First-principles data

HISS run on BaMg2Au in R3m, (11-20) surface, 4.8 Å film finished: calculated band-gap energy = 0.0 eV
HSE06 run on trigonal Au5CuSn6 intermetallic in P-31m, No. 162, (10-10) surface, 19.3 Å film finished: calculated band-gap energy = 0.0 eV
HISS run on Ag2RuBr6 in R-3, sheet, 2 layers finished: calculated band-gap energy = 1.6 eV
GGA-PBEsol run on Ti4AgGa3 in P4/mmm finished: calculated band-gap energy = 0.0 eV
HISS run on orthorhombic platinum silicide in Pnma, No. 62, (110) surface, 6.1 Å film finished: calculated band-gap energy = 0.0 eV; vs measured: bulk PtSi (B31, Pnma): band gap 0 eV (a metal, no gap)
HISS run on Fe2Ir in C2/m finished: calculated band-gap energy = 0.0 eV
r²SCAN run on orthorhombic TiV5 intermetallic in Cmmm, No. 65, (100) surface, 10.8 Å film finished: calculated band-gap energy = 0.0 eV
rev-vdW-DF2 run on monoclinic In2HfSe3 (indium hafnium selenide) in P21/m, No. 11 (remark: doubtful: the gap is so narrow that the bands may be crossed or inverted) finished: calculated band-gap energy = 0.1 eV
PBEsol+DMFT run on LaRu2B2, (010) film, about 9 Å thick, with Nd for the outermost La (remark: 4f levels left out) finished: calculated band-gap energy = 0.0 eV
r2SCAN+D3(BJ)-ATM run on rhombohedral Mg4Cu2Zn intermetallic in R-3m, No. 166, (0001) surface, 7.0 Å film finished: calculated band-gap energy = 0.0 eV
BLYP run on hexagonal Sc3AgAl3Ge2 (scandium silver aluminum germanide) in P-62m, No. 189 finished: calculated band-gap energy = 0.0 eV
HSE06 run on monoclinic Ga2Al8P4Sb5As in C2, No. 5 finished: calculated band-gap energy = 1.4 eV
GGA-PBEsol run on trigonal CdZnTe2 (cadmium zinc telluride) in P3m1, No. 156 finished: calculated band-gap energy = 0.7 eV
BEEF-vdW run on monoclinic Pb2Sn2SeTe3 in C2/m, No. 12, (100) surface, 21.8 Å film finished: calculated band-gap energy = 0.4 eV
HSEsol run on tetragonal HfV2Ga4 intermetallic in I4/mmm, No. 139, (101) surface, 8.0 Å film finished: calculated band-gap energy = 0.0 eV; vs measured: bulk HfV2Ga4 (I4/mmm): band gap 0 eV (a metal, no gap)
HSE06 run on trigonal SrCu2Se2 (strontium copper selenide) in P-3m1, No. 164, (11-20) surface, 10.3 Å film finished: calculated band-gap energy = 1.8 eV
MS2 run on orthorhombic YbNi2As2 (ytterbium nickel arsenide) in Fmmm, No. 69 (remark: 4f levels left out) finished: calculated band-gap energy = 0.0 eV
r²SCAN run on VCr2Pt8 in Immm, (001) surface, 11.5 Å film finished: calculated band-gap energy = 0.0 eV
GGA-PBEsol run on monoclinic Cu2HfSe3 (copper hafnium selenide) in C2/m, No. 12, (110) surface, 7.5 Å film finished: calculated band-gap energy = 1.0 eV
HSE06 run on Au3AgSn2 in Cmcm finished: calculated band-gap energy = 0.0 eV
mBEEF run on rhombohedral InAu2SbBi2 in R3m, No. 160 finished: calculated band-gap energy = 0.0 eV
HSEsol+SOC run on RhPt2Ni2Al5 in P4/mmm, (110) surface, 6.2 Å film finished: calculated band-gap energy = 0.0 eV
PBEsol+SOC run on L12 FePd3 in Pm-3m, No. 221 finished: calculated band-gap energy = 0.0 eV; vs measured: band gap 0 eV (a metal, no gap)
HISS run on tetragonal Ge4Si in I41/amd, No. 141, (001) surface, 14.0 Å film, hydrogen-capped finished: calculated band-gap energy = 1.8 eV; vs measured: bulk Ge0.8Si0.2 (alloy, Fd-3m): band gap 0.86 eV (single crystal)
HISS run on Cu2Sn3 in R-3c, (0001) surface, 5.2 Å film finished: calculated band-gap energy = 0.0 eV
N12 run on tetragonal Fe2Al intermetallic in I4/mmm, No. 139 finished: calculated band-gap energy = 0.0 eV
HSE06 run on orthorhombic TaNiGe (tantalum nickel germanide) in Pnma, No. 62, (001) surface, 14.2 Å film finished: calculated band-gap energy = 0.0 eV
WC run on tetragonal Pd5Cu4 intermetallic in I4/mmm, No. 139, (101) surface, 10.1 Å film finished: calculated band-gap energy = 0.0 eV
BEEF-vdW run on TaNb7 in I4/mmm finished: calculated band-gap energy = 0.0 eV
rMS-RPBEl run on hexagonal Ca2HfIr3 intermetallic in P63/mmc, No. 194, (10-10) surface, 14.7 Å film finished: calculated band-gap energy = 0.0 eV
PBEsol+DMFT run on hexagonal Ta4Mo3 intermetallic in P6/mmm, No. 191 finished: calculated band-gap energy = 0.0 eV
HSE03 run on GdOCl in P4/nmm, (100) surface, 3.9 Å film finished: calculated band-gap energy = 5.9 eV